{"formula": "tetragonal ordered Mg3Ga0.5Al0.5", "sg": "P4/mmm", "xc": "DFT (PBEsol)", "volume [Å3/atom]": 20.3}
{"formula": "tetragonal Li4RhO4", "sg": "I4/m", "xc": "HSE06 hybrid DFT", "volume [Å3/atom]": 10.4}
{"formula": "orthorhombic N", "sg": "C222_1", "case": "pressurized to 1.5 GPa", "xc": "DFT-LDA", "volume [Å3/atom]": 14.8}
{"formula": "orthorhombic NiGe", "sg": "Pnma", "case": "-1% uniaxial strain along [001]", "xc": "PET-OMAD-S (machine-learned potential)", "volume [Å3/atom]": 13.1, "measured": "unstrained NiGe (Pnma): volume 13.40 Å³/atom (diffraction)"}
{"formula": "orthorhombic InAl5P6", "sg": "C222", "case": "ε_biax = -2.25% in the (001) plane", "xc": "PET-MAD-S 1.6+D3(BJ) (machine-learned potential)", "volume [Å3/atom]": 20.5}
{"formula": "monoclinic Sn5GeSe6", "sg": "C2/m", "xc": "DFT (PBEsol)", "volume [Å3/atom]": 25.4}
{"formula": "Y2ScAlN4", "sg": "C2/m", "xc": "DFT (PBEsol)", "volume [Å3/atom]": 12.1}
{"formula": "monoclinic C2HgN2Te2", "sg": "C2/m", "xc": "DFT-LDA", "volume [Å3/atom]": 22.0}
{"formula": "tetragonal NbRu5PtAl5", "sg": "I-4m2", "xc": "optB86b-vdW", "volume [Å3/atom]": 13.9}
{"formula": "orthorhombic ZrVPd2Si4", "sg": "Pmmm", "xc": "WC", "volume [Å3/atom]": 14.4}
{"formula": "rhombohedral RaPdCl6", "sg": "R-3m", "xc": "r²SCAN+rVV10", "volume [Å3/atom]": 25.6}
{"formula": "monoclinic Mn5Si2", "sg": "C2/m", "xc": "DFT (PBEsol)", "volume [Å3/atom]": 10.6, "measured": "Mn5Si2 (P41212): volume 12.35 Å³/atom (diffraction)"}
{"formula": "monoclinic ZrTaSn2S8", "sg": "P2/m", "xc": "rev-vdW-DF2", "volume [Å3/atom]": 22.5}
{"formula": "orthorhombic BeHgZnS3", "sg": "Imm2", "xc": "r2SCAN meta-GGA", "volume [Å3/atom]": 19.6}
{"formula": "tetragonal Sr3Ru2O7", "sg": "I4/mmm", "case": "ε_biax = -2.4% in the (001) plane", "xc": "DFT (PBEsol)", "remark": "doubtful", "volume [Å3/atom]": 12.6, "measured": "unstrained Sr3Ru2O7 (I4/mmm): volume 12.96 Å³/atom (diffraction)"}
{"formula": "GeSnO3", "sg": "R3m", "xc": "DFT-LDA", "volume [Å3/atom]": 13.1}
{"formula": "rhombohedral MoPF6", "sg": "R-3", "xc": "MACE-MPA-0 (machine-learned potential)", "remark": "doubtful: it relaxed to a cell whose proportions differ from the given one's by over 8%", "volume [Å3/atom]": 16.6}
{"formula": "Ag2NiAu", "sg": "P4/mmm", "case": "at 3 GPa", "xc": "TPSS", "volume [Å3/atom]": 15.1}
{"formula": "tetragonal SrCuSF", "sg": "P4/nmm", "xc": "r2SCAN meta-GGA", "volume [Å3/atom]": 16.8, "measured": "volume 16.94 Å³/atom (diffraction)"}
{"formula": "rhombohedral CoPd2PtTe6", "sg": "R-3", "case": "pressurized to 1.5 GPa", "xc": "SOGGA", "volume [Å3/atom]": 21.5}
{"formula": "orthorhombic Zr3Ni2Cu", "sg": "Cmmm", "xc": "SevenNet-l3i5 (machine-learned potential)", "volume [Å3/atom]": 16.8}
{"formula": "Ce2ZrO6", "sg": "P-3m1", "xc": "r2SCAN meta-GGA", "volume [Å3/atom]": 12.6}
{"formula": "Cu2HgSnSe4", "sg": "Amm2", "xc": "DFT (PBEsol)", "volume [Å3/atom]": 24.4, "measured": "Cu2HgSnSe4 (I-42m): volume 24.25 Å³/atom (diffraction)"}
{"formula": "rhombohedral Ga5N2PSb2", "sg": "R3m", "case": "pressurized to 7.5 GPa", "xc": "DFT (PBEsol)", "volume [Å3/atom]": 16.6}